formula  symmetry  case  method  remark  result  measured
ScW2Al4  I4/mmm  -  SevenNet-0 (machine-learned potential)  -  lowest ω_opt(Γ) (< 0 if imaginary) 73.78 cm^-1  -
hexagonal close-packed Ba  -  initially HCP  r2SCAN  -  cell volume per atom 66 Å³/atom  Ba (Im-3m): volume = 62.50 Å³/atom (5 K, diffraction)
Ga1 P1 Se1 Si1  P3m1, trigonal  -  PBEsol+D3(BJ)  -  cell volume per atom 21 Å³/atom  -
YTeBr  P4/nmm  -  MS2  -  average electron effective mass 0.40 m_e  -
Pd1 Pt3 Si2  C222, orthorhombic  -  r2SCAN  -  E_f -0.7 eV atom⁻¹  -
B2PSb  R3m  +1% uniaxial strain along [0001]  PET-OMat-S+D3(BJ) (machine-learned potential)  -  κ_l,avg (300 K) 106.0 W/m·K; lattice thermal conductivity perpendicular to the c axis at 300 K 137.6 W/m·K; average κ_L at 300 K (isotopically pure) 123.5 W/m·K  -
ordered Ta0.5Nb0.5  Cmme, orthorhombic  -  PBEsol  -  B_0 196 GPa  -
ordered BaMg0.5Cd0.5ZnSe3  C2/m, monoclinic  +1.6% isotropic strain within the (010) plane  HSE06  -  computed direct band gap 2.859 eV  -
Na2 O4 Rb2 Th1  C2/m, monoclinic  -  mBEEF  doubtful: it includes the strain energy of another functional's geometry  E_f -2.3 eV atom⁻¹  -
Co1 Ge2 Si2 Zr1  R3m, rhombohedral  -  HSE06  -  cell volume per atom 16 Å³/atom  -
ordered AgScS0.5Se1.5  C2, monoclinic  -  r2SCAN  -  E_f -1.2 eV atom⁻¹  -
Pb1 Ta3  P4/mmm, tetragonal  -  GAM  -  E_f 0.3 eV atom⁻¹  -
Al3 Ni4 Zn1  P4/mmm, tetragonal  -  LDA  -  E_f -0.6 eV atom⁻¹  -
Ba2 F2 Se1  I4/mmm, tetragonal  -  ωB97X  -  computed energy gap 8.3 eV  -
Cd4 Hg2 S3 Se3  Cm, monoclinic  -  PET-OMAD-S (machine-learned potential)  -  cell volume per atom 27 Å³/atom  -
Ga4Al2NSb5  P3m1  -  vdW-DF-cx  -  cell volume per atom 27 Å³/atom  -